| crystal | space group | case | method | remark | result | expt. |
|---|---|---|---|---|---|---|
| nickel | - | (111)-oriented surface, 6.1 Å film | PET-OMat-S (machine-learned potential) | - | specific surface energy 2.06 J/m² | Ni (Fm-3m): mean surface energy 2.28 J/m² (crystal-vapor) |
| Sc7InN8 | C2/m | - | optB88-vdW | doubtful: it includes the strain energy of another functional's geometry | ΔE_f -1.88 eV atom⁻¹ | - |
| HgCdSe2 | - | (11-20) film, about 9 Å thick, with Te for the outermost Se | PBE | - | conduction band minimum below the vacuum level 4.18 eV | - |
| In4Te2SeS | Cm, monoclinic | - | PET-MAD-S 1.6+D3(BJ) (machine-learned potential) | without LO-TO splitting | ω_max(Γ) 259 1/cm | - |
| FeTi2S4 | C2/m, monoclinic | (001)-oriented surface, 10.0 Å film | PBEsol | doubtful | DOS near E_F (about ±0.2 eV) 0.510 states/eV per atom | - |
| NbW2MoS8 | Pmm2, orthorhombic | neutral S antisite on the W site (S_W) (site 1 of 2), 24-atom cell, from the pure elements | r2SCAN+D3(BJ) | - | defect formation enthalpy ΔH_f 4.85 eV | - |
| half-Heusler HfPdSn | - | - | r²SCAN | - | unit-cell edge length a 6.318 Å | a = 6.299 Å (diffraction) |
| CdMnO2 | R-3m | Bi substituting for Mn, 1 in 7 | PBE | not the ground state | unit-cell edge length a 3.311 Å; lattice parameter c 16.38 Å; ⟨d_NN⟩ (dopant site, 6-fold coordination) 2.387 Å; change in cell volume per atom 4.700 % | - |